When Heusler Co2FeGe (+0.8% uniaxial strain along [111]) is calculated with PBEsol, the net magnetic moment is 1.36 μB/atom. When unstrained Co2FeGe (Fm-3m) is measured, the saturation moment per atom is 1.39 μB (at 4.2 or 5 K).
When BiBaKI6 (P312, trigonal) is calculated with r²SCAN+SOC (remark: doubtful), the mean electron effective mass is 1.09 m_e.
When LuCu2GaS4 (I-4) is calculated with PBEsol, the lowest optical phonon at the zone centre (negative if imaginary) is 57.02 cm⁻¹, the mean electronic relative permittivity is 7.990 and the long-wavelength refractive index (mean over directions) is 2.827.
When ZnPbHg2SeTe3 (Pmm2) (on the lattice of ZnCdHg2SeTe3) is calculated with HSE06, the mean distance to the nearest neighbour is 2.668 Å and the mean distance from the Pb site to its 4 nearest neighbours is 3.036 Å.
We ran WC on ordered Ge0.25Si0.75C (P-4m2, tetragonal) (-3% uniaxial strain along [001]) and found that its calculated smallest direct gap is 1.285 eV.
We ran r²SCAN on Ga2CdO4 (P-42m, tetragonal) (+1.2% biaxial strain in the (001) plane) and found that its static dielectric constant is 7.5.
We ran PBEsol on AlNaSe2 (C2/c, monoclinic) (+1.6% biaxial strain in the (001) plane, other dimensions held) and found that its lowest optical phonon at the zone centre (negative if imaginary) is 64.04 cm⁻¹.
We ran CHGNet 0.3.0 (machine-learned potential) on ordered PbSe0.5Te0.5 (R-3m, rhombohedral) and found that its volume is 32.7 Å³/atom.
When Au3Tl2InO6 (C2/m) is calculated with PBEsol, the formation energy is -0.62 eV/atom.
We ran HSE06 on Pb6SSe5 (C2/m, monoclinic) and found that its volume is 28.9 Å³/atom.
When Cs2Na2HgSb2 (R-3m) is calculated with HSE06, the lowest optical phonon at the zone centre (negative if imaginary) is 19.78 cm⁻¹.
We ran rVV10 on BiCa3BrCl2 (P4/mmm, tetragonal) and found that its bulk modulus is 33 GPa.
We ran HSE06+BSE on MgCaC2N4 (P2/m, monoclinic) and found that its binding energy of the lowest direct exciton is 0.972 eV and its refractive index at 589 nm with excitons is 1.917.
We ran r²SCAN on PtLa2Se (R-3m, rhombohedral) and found that its density of states within about 0.2 eV of the Fermi level is 0.623 states/eV per atom, its Drude plasma energy (mean over directions) is 2.351 eV, its Drude plasma energy (in the basal plane) is 2.671 eV, its Drude plasma energy (along c) is 1.520 eV, its resistivity times mean free path, ρλ (mean over directions) is 36.71 10⁻¹⁶ Ω m² and its resistivity times mean free path, ρλ (in the basal plane) is 28.68 10⁻¹⁶ Ω m².
We ran GW (G0W0@r²SCAN) on Cd3PbTeSSe2 (Cm, monoclinic) and found that its calculated band gap is 2.19 eV.
When AgIn4LaS8 (R3m, rhombohedral) is calculated with PBEsol (remark: doubtful: the gap is so narrow that the bands may be crossed or inverted), the calculated band gap is 0.08 eV.
When BiScSr2O6 (R-3, rhombohedral) is calculated with HSE06 (remark: doubtful), the hole mass (harmonic mean over directions) is 1.148 m_e.
When ReK2RbO4 (I-4, tetragonal) (-1.6% biaxial strain in the (001) plane) is calculated with LC-ωPBE (remark: without LO-TO splitting), the highest zone-center phonon frequency is 917 cm-1.
We ran PET-OMAD-S (machine-learned potential) on baddeleyite-type HfO2 and found that its volume is 11.3 Å³/atom. Measurements on HfO2 (P21/c) find a volume of 11.53 Å³/atom (diffraction).
We ran r²SCAN+rVV10 on cubic ZrMnF6 (+1% biaxial strain in the (001) plane, other dimensions held) and found that its net magnetic moment is 0.62 μB/atom.
We ran HSE06 on MgGeAsP (I212121, orthorhombic) (remark: doubtful: it includes the strain energy of another functional's geometry) and found that its energy of mixing from MgGeP2 and MgGeAs2 in the I-42d structure is 4.925 meV/atom.
When AgH4MoNS4 (I-4, tetragonal) is calculated with MS2 (remark: doubtful: it includes the strain energy of another functional's geometry), the formation energy is -0.35 eV/atom.
We ran LDA on SrPd2SiP (I4mm) and found that its density of states within about 0.2 eV of the Fermi level is 0.441 states/eV per atom.
When Ta2WSiC4 (P3m1) (+1.6% biaxial strain in the (0001) plane) is calculated with MACE-MPA-0 (machine-learned potential), the energy relative to the unstrained cell is 4.610 meV/atom and the mean in-plane stress, positive in tension is 3.656 GPa.